Calculations on Bi3 O7 Sb1 [P-1] with DD-RSH-CAM with spin-orbit coupling yield a computed bandgap energy of 3.94 eV. As measured, Bi3 O7 Sb1 (P-1) has a band gap of 2.71 eV (powder, UV-vis diffuse reflectance).
Calculations on Cd2 Te3 Zn1 [Cc] with HSE06 hybrid DFT yield a computed bandgap energy of 1.76 eV.
With DD-r²SCANH, we obtain for Al1 Ba2 Nd1 O5 [P2_1] (remark: 4f levels left out) a computed bandgap energy of 6.61 eV.
With HSE06 hybrid DFT, we obtain for Ba3 O6 Sc2 [I4/mmm] a computed bandgap energy of 3.42 eV.
Calculations on Ge1 In1 O2 [R-3m] with r2SCAN meta-GGA yield a computed bandgap energy of 0.00 eV.
Calculations on Be1 O3 Zn2 [Cmc2_1] with DD-r²SCANH with spin-orbit coupling yield a computed bandgap energy of 5.25 eV.
Calculations on Se4 Sn3 Sr1 [Pm-3m] with HSE06 hybrid DFT yield a computed bandgap energy of 0.00 eV.
Calculations on Zn2GeSe4 [I-42m] with HSE06 hybrid DFT yield a computed bandgap energy of 2.55 eV.
Calculations on Ba1 Sb8 [P-1] with HSE06 hybrid DFT yield a computed bandgap energy of 0.46 eV.
With HSE06 hybrid DFT, we obtain for Ag2HgSiSe2S2 [C2] a computed bandgap energy of 1.26 eV.
Calculations on α-gallium germanium telluride with DD-RSH-CAM with spin-orbit coupling yield a computed bandgap energy of 0.96 eV.
With r²SCANh, we obtain for Cd1 Mg1 O2 [Pna2_1] a computed bandgap energy of 2.70 eV.
With r2SCAN meta-GGA, we obtain for Ta3AlC2 MAX phase a computed bandgap energy of 0.00 eV.
Calculations on SrAl4O7 [C2/c] with r²SCAN0 yield a computed bandgap energy of 6.72 eV. In the lab, SrAl4O7 (C2/c) shows an optical gap of 5.11 eV (powder, doped with 15% Dy3+, combustion synthesis, UV absorption).
Calculations on Hg2 Mg1 Se4 Zn1 [I-4] with r2SCAN meta-GGA yield a computed bandgap energy of 0.83 eV.
With HSE06 hybrid DFT, we obtain for O11 Sr1 Zr5 [Cmcm] a computed bandgap energy of 5.40 eV.